Computed values

BaSiO3 (barium metasilicate) [R-3m, no. 166]; r²SCAN; directionally averaged high-frequency permittivity 3.70; average static dielectric constant 21.0; average polar optical phonon (POP) energy 71 meV; average phonon energy 49 meV [measured: BaSiO3 (P212121): static permittivity = 11.1 (polycrystal, 92.4% dense, Hakki-Coleman resonator)]
α-tin(II) selenide [Pnma, no. 62]; r²SCAN; directionally averaged high-frequency permittivity 15.10; average static dielectric constant 30.3; average polar optical phonon (POP) energy 22 meV; average phonon energy 13 meV [measured: electronic permittivity = 18 (single crystal, along b, 295 K, far-infrared reflectance), static permittivity = 45 (orthorhombic, distorted NaCl)]